1. CH₄N₂Se (space group P4/nmm, #129): HSE06+D3 lattice constant a 5.587 Å, lattice constant c 6.259 Å, density 2.091 g/cm³, mean distance to the nearest neighbour 1.158 Å, shortest distance from N to its first shell of neighbours 1.029 Å, longest distance from N to its first shell of neighbours 1.182 Å
2. C2N2S4 (space group P21/c): HSE06+D3(BJ) (remark: doubtful: it includes the strain energy of another functional's geometry) formation energy 0.33 eV/atom
3. PtNb₂ (space group I4/mcm, #140): SevenNet-l3i5 (machine-learned potential) (remark: without LO-TO splitting) highest zone-center phonon frequency 233 cm-1
4. Cd₃GeS₃Te (space group Amm2, #38): r²SCAN formation energy -0.52 eV/atom
5. Pt₂LaGe₂ (space group I4/mmm, #139): PET-OMat-S (machine-learned potential) formation energy -0.87 eV/atom
6. V₃Se₂Te₄ (space group P3m1, #156): HSE06+D3(BJ) net magnetic moment 0.34 μB/atom
7. Cu₄ScGd (space group Pmna, #53): HSE12s calculated band gap 0.00 eV
8. LiGe2P3 (space group Imm2): PET-OMAD-S (machine-learned potential) volume 20.1 Å³/atom
9. chromium diphosphide (CrP₂) (space group P-6m2, #187): vdW-DF (remark: without LO-TO splitting) highest zone-center phonon frequency 497 cm-1
10. Pd₆Se (space group R-3m, #166): r²SCAN density of states within about 0.2 eV of the Fermi level 0.790 states/eV per atom
11. Ni₇LaO₁₂ (space group Im-3, #204), at 6 GPa: HSE calculated band gap 0.00 eV
12. CaSbAsO₆ (space group P-31m, #162): r²SCAN volume 12.5 Å³/atom
13. cassiterite (tin(IV) oxide), -3% biaxial strain in the (100) plane: r²SCAN volume 11.8 Å³/atom; vs experiment: unstrained SnO2 (P42/mnm): volume 11.91 Å³/atom (diffraction)
14. ZnPtO3 (space group Cmmm): HSE calculated smallest direct gap 2.136 eV, median energy of the optical transitions 6.768 eV
15. Mn4Ni5 (space group I4/mmm), -1.5% biaxial strain in the (001) plane: MEAM (force field) (remark: not the ground state) volume 11.5 Å³/atom
16. Co₄Ir₂MoNb (space group Cmmm, #65): SevenNet-l3i5 (machine-learned potential) shear modulus (Hill average) 72.70 GPa, Young's modulus (Hill average) 198.7 GPa, Poisson's ratio (Hill average) 0.366, longitudinal speed of sound in a polycrystal 5.173 km/s, transverse speed of sound in a polycrystal 2.374 km/s, elastic Debye temperature 338.6 K